| Compound | Space group | System | Method | Remark | Result | experiment |
|---|---|---|---|---|---|---|
| ordered In0.75Al0.25Sb0.5As0.5 | C2 | -0.8% biaxial strain in the (100) plane | HSE06 hybrid DFT | - | calculated bandgap energy 0.6 eV | - |
| AuScGe | P63mc | - | r2SCAN meta-GGA | doubtful | electronic density of states near the Fermi level (within about 0.2 eV) 0.133 states/eV per atom | - |
| Ge2SSe | - | sheet, -2% biaxial strain in its plane | HSE06@PBE | - | calculated bandgap energy 1.1 eV | - |
| MoP | P-6m2 | +0.8% uniaxial strain along [0001] | revPBE | - | electronic density of states near the Fermi level (within about 0.2 eV) 0.377 states/eV per atom; avg. Fermi velocity vF 6.380 10⁵ m/s | - |
| HfGeO4 | P-4m2 | - | MACE-MPA-0 (machine-learned potential) | without LO-TO splitting | top zone-centre optical mode 708 cm-1 | - |
| rhombohedral KNbO3 | R3m | - | DFT-LDA | - | average volume per atom 12 Å³ per atom | KNbO3 (P4mm): volume = 12.98 Å³/atom (diffraction) |
| ZrPbCu2Te4 | Pm | - | DFT (PBEsol) | - | unit cell dimension a 6.671 Å; lattice parameter b 4.185 Å; cell length c 7.579 Å; mass per unit volume 7.348 g/cm^3; avg. NN distance rNN 2.644 Å; angle between the a and c axes of the conventional cell 91.27 deg | - |
| wurtzite HgTe | - | - | CHGNet 0.3.0 (machine-learned potential) | - | average volume per atom 37 Å³ per atom | HgTe (F-43m): volume = 34.01 Å³/atom (diffraction) |
| Cu3Ru | Cmmm | on the lattice of CoCu3 | DFT (PBE) | doubtful | electronic density of states near the Fermi level (within about 0.2 eV) 0.371 states/eV per atom | - |
| BiLi6KO6 | R-3m | +1% uniaxial strain along [1-100] | DFT (PBEsol) | - | calculated bandgap energy 1.5 eV | - |
| ordered Ga0.75Al0.25As | P3m1 | +1.2% uniaxial strain along [0001] | GW (G0W0 from PBE) | - | calculated bandgap energy 1.4 eV | Ga0.75Al0.25As (alloy, F-43m): band gap = 1.81 eV (film, 300 K, direct, reflectivity) |
| Cd6S3SeTe2 | P3m1 | +3% biaxial strain in the (0001) plane | PET-MAD-S 1.6 (machine-learned potential) | - | energy relative to the unstrained structure 11.81 meV/atom; average in-plane normal stress (+ tensile, − compressive) 2.080 GPa | - |
| Al8CoY2 | P4/mmm | on the lattice of Y2CoGa8 | DFT (PBEsol) | - | electronic density of states near the Fermi level (within about 0.4 eV) 0.314 states/eV per atom | - |
| CsCl-type AlRh | - | - | LAK | - | electronic density of states near the Fermi level (within about 0.2 eV) 0.238 states/eV per atom; avg. Fermi velocity vF 6.041 10⁵ m/s | - |
| Cu | Fm-3m | -1% biaxial strain in the (001) plane | r2SCAN meta-GGA | doubtful: the differences between the cells may be largely numerical noise or rounding | electronic density of states near the Fermi level (within about 0.2 eV) 0.280 states/eV per atom | - |
| Co2BaCN | Fmmm | -1.5% biaxial strain in the (001) plane | DFT (PBEsol) | - | longest Ba–X distance (X = first-shell neighbor) 3.267 Å; (001) out-of-plane strain 1.075 % | - |
| ordered YIn0.5Ga0.5O3 | R3 | at 16 GPa | DFT-LDA | - | average volume per atom 11 Å³ per atom | - |
| B6N5P | R3 | -3.6% biaxial strain in the (0001) plane | GLLB-SC | - | harmonic mean of the directional hole effective masses 0.746 m_e | - |
| ordered Hg0.25Zn0.75Ba0.5Ca0.5O2 | P4/mmm | -0.8% uniaxial strain along [100] | DFT (PBEsol) | - | calculated bandgap energy 0.0 eV | - |
| WMoS2Se2 | Pm | - | PBE+D3(BJ) | - | smallest first-neighbour distance of molybdenum 2.395 Å; longest Mo–X distance (X = first-shell neighbor) 2.523 Å | - |
| CuIr | R-3m | started as CuPt type | PET-OMat-S (machine-learned potential) | - | average volume per atom 13 Å³ per atom | - |
| altaite (PbTe) | - | at 3 GPa | RPBE | - | average volume per atom 34 Å³ per atom | PbTe (Fm-3m) at ambient pressure: volume = 29.18 Å³/atom (diffraction) |
| ordered SnS0.75Se0.25 | - | 2D slab | RPBE | - | calculated direct band gap 1.061 eV | - |
| ordered Mg0.5Cd0.25Zn0.25Se | P3m1 | - | r2SCAN meta-GGA | - | harmonic mean of the directional hole effective masses 0.474 m_e | - |
| HfMnO3 | R3c | - | DFT (PBE) | - | formation enthalpy -2.7 eV atom⁻¹ | - |
| NbVO4 | P21/c | - | vdW-DF | doubtful: it includes the strain energy of another functional's geometry | formation enthalpy -2.6 eV atom⁻¹ | - |
| Ni4Pd2PtFe | Pmm2 | +0.5% biaxial strain in the (010) plane | DFT (PBEsol) | - | unit cell dimension a 3.712 Å; lattice parameter b 3.689 Å; cell length c 7.196 Å; mass per unit volume 11.77 g/cm^3; avg. NN distance rNN 2.507 Å; smallest first-neighbour distance of platinum 2.611 Å | - |
| NbScO4 | Cmmm | +3% uniaxial strain along [010] | DFT (PBE) | - | average volume per atom 12 Å³ per atom | - |
| Al3PAs2 | Cmc21 | -1.5% uniaxial strain along [010] | DFT (PBEsol) | - | longest P–X distance (X = first-shell neighbor) 2.382 Å; average transverse strain 0.391 % | - |
| ordered In0.5Ga0.5N | P3m1 | +2.4% uniaxial strain along [0001] | DFT (PBEsol) | doubtful: the gap is so narrow that the bands may be crossed or inverted | calculated bandgap energy 0.1 eV | In0.5Ga0.5N (alloy, wurtzite, P63mc): band gap = 1.75 eV (film, 295 K, optical absorption) |
| WTaC2 | P4/mmm | - | DFT (PBEsol) | - | electronic density of states near the Fermi level (within about 0.2 eV) 0.394 states/eV per atom; avg. Fermi velocity vF 8.393 10⁵ m/s; Voigt–Reuss–Hill shear modulus 216.6 GPa; VRH-averaged elastic modulus E 543.0 GPa; c11 642.3 GPa; c12 350.9 GPa | - |
| Ta2SiC | P4/mmm | - | DFT (PBEsol) | - | electronic density of states near the Fermi level (within about 0.2 eV) 0.454 states/eV per atom; avg. Fermi velocity vF 6.801 10⁵ m/s | - |